Computed values

PtNi4Al5 [P4/mmm], (110) surface, 8.2 Å film / DFT-PBE / vacuum work function: 4.59 eV
1T'-MoTe2, two-dimensional structure, 2 layers thick / DFT-PBE / vacuum work function: 4.47 eV; vs expt.: MoTe2 (1T' (monoclinic), P21/m): work function 4.5 eV (film, UPS)